Calculated properties

LDA gives tetragonal FeCo5Al4 (P4/mmm) (remark: doubtful: it includes the strain energy of another functional's geometry) an E_f of -0.5 eV per atom. GW (G0W0 from r2SCAN) predicts that Ca2PbO4 (I4/mmm) (on the lattice of Ca2ZrO4) has a theoretical electronic band gap of 3.1 eV. When unstrained Ca2PbO4 (orthorhombic, Pbam) is measured, the band gap is 2.94 eV (powder). rSCAN gives MgZnO2 (P3m1) (+3% uniaxial strain along [11-20], other dimensions held) a theoretical direct band gap of 2.217 eV. Experiment gives MgZnO2 (alloy, P63mc) a band gap of 4.5 eV (film). rev-vdW-DF2 gives orthorhombic tungsten(VI) sulfide (Pbcn) (under 1.5 GPa pressure) a longest S bond length in the first coordination shell of 2.335 Å and a ΔV/V_0 of -5.496 %. LDA gives rhombohedral Ti4Te3SeH4I4 (R3m) (using the Hf4Te3SeH4I4 cell parameters) a theoretical electronic band gap of 0.7 eV. HSE03 predicts that cubic LiZrCoSi (P-43m) has a largest on-site spin moment of 1.588 μB. r²SCAN gives monoclinic Cu2CdSiTe4 (C2) an average volume per atom of 28 Å^3/atom. LDA predicts that L12 TiPd3 (+2.4% biaxial strain parallel to (111), zero out-of-plane strain) has a frequency of the lowest Γ-point optical mode (negative values denote imaginary frequencies) of 117.7 cm-1.